Calculated properties

Task: estimate the CAM-B3LYP result for CsLi2Sb (Amm2, no. 38).
Answer: computed smallest direct gap 3.464 eV

Q: What does DFT (PBEsol) give for Mg3Se2Te (Imm2)?
A: The computed smallest direct gap is 2.017 eV.

Task: estimate the GW (G₀W₀@HSE06) result for Na2HOCl (P4mm, no. 99).
Answer: computed smallest direct gap 7.739 eV

Task: estimate the HSEsol result for ordered LiCuSe0.5Te0.5 (P-6m2, no. 187).
Answer: computed smallest direct gap 0.852 eV

Task: estimate the DD-r2SCANH result for cadmium hafnate (Cmcm, no. 63) (constrained to the CaHfO3 lattice).
Answer: computed smallest direct gap 4.866 eV

Q: What does r2SCANh give for Sc4GeO8 (C2/m, no. 12) (constrained to the Ga4GeO8 lattice)?
A: The computed smallest direct gap is 5.266 eV.

Q: What does r2SCAN+D3(BJ) give for tungsten dioxide (R3m, no. 160)?
A: The computed smallest direct gap is 1.760 eV.

Task: estimate the HSEsol result for ordered In0.5Ga0.5S0.5Te0.5 (P-3m1, no. 164) (ε_biax = -1% in the (0001) plane).
Answer: computed smallest direct gap 0.378 eV

When MgSiP2 (I-42d) is measured, the band gap is 2.03 eV (chalcopyrite).
Q: What does BEEF-vdW give for chalcopyrite magnesium silicon phosphide (I-42d, no. 122)?
A: The computed smallest direct gap is 1.587 eV.

Q: What does DFT (PBEsol) give for Cu3VSe3Te (R3m, no. 160) (constrained to the Cu3NbSe3Te lattice)?
A: The computed smallest direct gap is 1.103 eV.

Task: estimate the hybrid DFT (HSE06) result for YTlSnI6 (P312, no. 149).
Answer: computed smallest direct gap 3.527 eV and hole mass (harmonic mean over directions) 2.648 m_e

In experiments on MgGeN2 (Pna21), the band gap is 4.28 eV (film, optical transmittance).
Q: What does HSE06@PBE give for magnesium germanium nitride (R-3m, no. 166) (uniaxial strain ε = +0.5% along [11-20])?
A: The computed smallest direct gap is 4.086 eV.